crystal  space group  system  method  remark  result  experiment
YInGe2O7  C2  -1% biaxial strain in the (001) plane  DFT (PBEsol)  -  static dielectric constant 12.9  -
ordered MgSe0.75Te0.25  Cm, No. 8  -  r2SCAN meta-GGA  doubtful  hole mass (harmonic mean over directions) 0.714 m_e  -
ScO  P63/mmc  -  HSE06 hybrid DFT  doubtful  mean Fermi velocity 6.125 10⁵ m/s  -
ScIrGa2  Cmcm  at 6 GPa  PET-OMat-S (machine-learned potential)  -  lowest optical phonon at the zone centre (negative if imaginary) 70.51 cm⁻¹  -
hafnium lead carbide (Hf2PbC)  P6_3/mmc, No. 194  biaxial ε_∥ = -0.75%, (0001) plane  r2SCAN meta-GGA  -  lowest optical phonon at the zone centre (negative if imaginary) 44.27 cm⁻¹  -
KTlO2  P63/mmc  -  HSE06 hybrid DFT  -  calculated smallest direct gap 2.140 eV  -
Zr-V-Ta compound Zr2VTa  R-3m, No. 166  -  optB86b-vdW  not the ground state; doubtful: it includes the strain energy of another functional's geometry  formation energy 0.22 eV per atom  -
InGa3N4  P-4m2  +1.5% uniaxial strain along [100]  DFT (PBEsol)  -  calculated band gap 0.81 eV  InGa3N4 (alloy, P63mc): band gap 2.55 eV (film, 105 nm, 295 K, optical transmission)
InSb3STe3Se2  Cm, No. 8  -  PET-OMAD-S+D3(BJ) (machine-learned potential)  -  volume 26.4 Å³ per atom  -
WSnO4 (tungsten tin oxide)  Pnna, No. 52  biaxial ε_∥ = +0.75%, (100) plane  PET-OMAD-S (machine-learned potential)  without LO-TO splitting  highest zone-center phonon frequency 941 cm⁻¹  unstrained WSnO4 (Pnna): highest zone-centre phonon 778 cm⁻¹ (powder, micro-Raman spectroscopy)
V-W-Ir-Ni compound VWIrNi  Pmmm, No. 47  -  r2SCAN meta-GGA  -  resistivity at 300 K 12.8 μΩ cm  -
HfZr5N6 (hafnium zirconium nitride)  P-6m2, No. 187  -  r2SCAN+SOC  -  density of states within about 0.4 eV of the Fermi level 0.258 states/eV per atom  -
Hg2Mg2STe2Se  Amm2  on the lattice of Cd2Mg2STe2Se  PET-OMat-S (machine-learned potential)  without LO-TO splitting  highest zone-center phonon frequency 305 cm⁻¹  -
Sr-Ir-Zn compound SrIrZn2  R3m, No. 160  biaxial ε_∥ = -4.5%, (0001) plane  r2SCAN meta-GGA  -  lowest optical phonon at the zone centre (negative if imaginary) 41.19 cm⁻¹  -
Ta-W compound Ta2W5  R-3m, No. 166  -  r2SCAN meta-GGA  -  volume 16.4 Å³ per atom  -
ordered Cs0.75K0.25I  Cmmm, No. 65  -  r2SCAN+D4  doubtful  hole mass (harmonic mean over directions) 1.235 m_e  -